First-principles data

compound  symmetry  functional  atomic volume [Å^3/atom]  experiment
ordered Cs0.5Li0.5Zn6Al  Amm2, no. 38  r2SCAN+rVV10  17.8  -
NaSr4GeSe4  P-4, no. 81  DFT-r2SCAN  30.1  -
BaSnF6  R-3  r2SCAN+rVV10  14.2  -
anatase-type ZrO2  I41/amd  DFT-r2SCAN  14.4  ZrO2 (P21/c): volume 11.88 Å³/atom (diffraction)